periclase (magnesium oxide) was studied in AFQMC, where its volume equals 9.3 A^3/atom. Measurements on it find a volume of 9.34 Å³/atom (300 K, diffraction). CaCdBi in I4/mmm was studied in HSE06 hybrid DFT, where its volume equals 28.7 A^3/atom. Within DFT-LDA, MnCo2AgN in P4/mmm is found to have a total magnetic moment per atom of 0.75 μB per atom. Within HSE06 hybrid DFT, Fe2NiPd in C2/m is found to have a volume of 13.0 A^3/atom.